## RuAl, (110) film, about 12 Å thick
PBEsol results
theoretical bandgap energy: 0.0 eV

## GaAlAs₂ (P1, triclinic)
r2SCAN results
theoretical widest DOS gap near the Fermi level EF: 1.509 eV
theoretical E_LUMO − E_HOMO: 1.509 eV

## Cs2PbSnI5Br (Pmmm)
PBEsol results
density ρ: 4.699 g/cm^3
nearest-neighbor distance averaged over all atoms: 3.283 angstrom
a-axis length: 6.024 angstrom
b: 6.181 angstrom
unit cell dimension c: 12.40 angstrom
average bond length from Br to its 2 closest atoms: 3.012 angstrom

## Pb₄SnSeTe₄ (R3m, rhombohedral)
PET-OMAD-S (machine-learned potential) results
lowest optical phonon frequency at Γ (imaginary shown as negative): 31.21 cm^-1

## K2Pb2PSb (P3m1), (11-20) surface, 4.4 Å film
PBE results
E_surf: 0.3 J m-2

## GaN, sheet
vdW-DF-cx results
theoretical bandgap energy: 2.3 eV

## Sb₂S₃ (diantimony trisulfide) (C2/m, monoclinic), 2D sheet, layer number N = 1
MACE-MPA-0 (machine-learned potential) results
remark: doubtful: it includes the strain energy of another functional's geometry
formation energy: -0.2 eV atom⁻¹

## TaZrS₄ (P2/m, monoclinic), 2D sheet, 2 monolayers
LDA results
E_vac − EF: 5.5 eV

## Ga₄GeS₈ (C2/m, monoclinic), As dopant on a S site (As(S)) (next to 2 Ga and 1 Ge), 1 in every 24 substituted
HSE06@PBE results
theoretical widest DOS gap near the Fermi level EF: 0.927 eV
theoretical E_LUMO − E_HOMO: 0.927 eV
cell spin magnetic moment: 1 Bohr magnetons
maximum spin magnetic moment on a single atom: 0.248 Bohr magnetons

## Cu3Au-type TiZn₃, Zr dopant on a Ti site (Zr(Ti)), dopant: Zr, 12.5%
PBEsol results
density of states N(E) averaged over approximately EF ± 0.4 eV: 0.704 states/eV per atom

## low kalsilite (KAlSiO₄), Sb dopant on a Si site (Sb(Si)), 1 in every 6 substituted
r2SCAN results
a-axis length: 5.238 angstrom
unit cell dimension c: 8.735 angstrom
mean dopant-site bond length (CN = 4): 1.943 angstrom
relative change in mean atomic volume: 2.868 %

## MnFeTi₂O₆ (R3, rhombohedral), Cu dopant on a Mn site (Cu(Mn)), 1 in every 4 substituted
PBEsol results
a-axis length: 5.033 angstrom
unit cell dimension c: 13.81 angstrom
mean dopant-site bond length (CN = 6): 2.181 angstrom
relative change in mean atomic volume: -0.203 %

## GaAlP₂(112̄0) surface (R3m, rhombohedral), t_film = 7.7 Å
PET-OMat-S+D3(BJ) (machine-learned potential) results
E_surf: 1.1 J m-2

## Mg₂SSe(112̄0) surface (R3m, rhombohedral), t_film = 8.3 Å
PBEsol+D3(BJ) results
remark: doubtful: it includes the strain energy of another functional's geometry
E_surf: 0.8 J m-2

## HfZr₂Ti₃N₆ (Cm, monoclinic)
r2SCAN+D3(BJ)-ATM results
remark: doubtful: it includes the strain energy of another functional's geometry
formation energy: -2.0 eV atom⁻¹

## dhcp cobalt metal(101̄0) surface, t_film = 8.6 Å
LDA results
density of states N(E) averaged over approximately EF ± 0.2 eV: 1.072 states/eV per atom
spin polarization near EF: -66.95 %
maximum spin magnetic moment on a single atom: 1.764 Bohr magnetons

## Cd6SSe3Te2 (P3m1)
PBEsol results
theoretical E_LUMO − E_HOMO: 0.028 eV

## B1 vanadium(IV) carbide(001) surface, t_film = 4.2 Å
SevenNet-l3i5 (machine-learned potential) results
E_surf: 1.2 J m-2
measured: VC (Fm-3m): mean surface energy 1.35 J/m²

## Al₆P₄SbAs (Cm, monoclinic)
PBE results
remark: doubtful: it includes the strain energy of another functional's geometry
ΔH_mix relative to Al₃P₂As (Imm2) and Al₃P₂Sb (Imm2): 5.196 meV per atom

## Pt4AlGa7 (P-43m)
r2SCAN results
remark: doubtful
density of states N(E) averaged over approximately EF ± 0.4 eV: 0.321 states/eV per atom

## LaNiSnH₂(112̄0) surface (P6₃/mmc, hexagonal), t_film = 8.9 Å
PBEsol results
density of states N(E) averaged over approximately EF ± 0.2 eV: 0.547 states/eV per atom

## TiMoN₂(112̄0) surface (P6̄m2, hexagonal), t_film = 7.2 Å
r2SCAN+rVV10 results
density of states N(E) averaged over approximately EF ± 0.2 eV: 0.652 states/eV per atom

## Ta₂NbC₃(100) surface (C2/m, monoclinic), t_film = 20.0 Å
PBEsol results
E_surf: 1.8 J m-2

## GaAl3O6 (R3), neutral Ga-on-Al antisite (site 2 of 3), 40-atom cell
HSE06@PBE results
theoretical widest DOS gap near the Fermi level EF: 6.489 eV
theoretical E_LUMO − E_HOMO: 6.489 eV
measured: GaAl3O6 (alloy, R-3c): band gap 7.88 eV (film, XPS energy-loss onset)

## W₄Se₅Te₃ (P3m1, trigonal), As dopant on a Te site (As(Te)) (site 2 of 3), 1 in every 9 substituted
LDA results
remark: doubtful: it includes the strain energy of another functional's geometry
substitutional energy: 0.5 eV

## chalcopyrite zinc tin diphosphide(110) surface, t_film = 4.0 Å
PBEsol+D3 results
remark: doubtful: it includes the strain energy of another functional's geometry
E_surf: 0.9 J m-2

## Si (elemental silicon), 2D sheet
PBEsol results
E_vac − EF: 4.5 eV

## WSTe (P6₃mc, hexagonal), 2D sheet, 3 monolayers
PBE+D3(BJ) results
energy of cleavage: 0.9 J m-2

## MoReS₄ (Cm, monoclinic), 2D sheet, layer number N = 1
rev-vdW-DF2 results
remark: doubtful: it includes the strain energy of another functional's geometry
formation energy: -0.7 eV atom⁻¹

## InGaAlN3 (P3m1), (11-20) surface, 9.8 Å film
PBEsol results
E_surf: 1.6 J m-2

## LiAg, (110) slab, about 13 Å thick, with zirconium in place of the outermost lithium
PBEsol results
remark: doubtful
density of states N(E) averaged over approximately EF ± 0.2 eV: 0.621 states/eV per atom

## Na₂Mn₂AsSb (P4mm, tetragonal)
PBE results
remark: not the ground state
density of states N(E) averaged over approximately EF ± 0.4 eV: 0.620 states/eV per atom
spin polarization near EF: -14.20 %
maximum spin magnetic moment on a single atom: 2.113 Bohr magnetons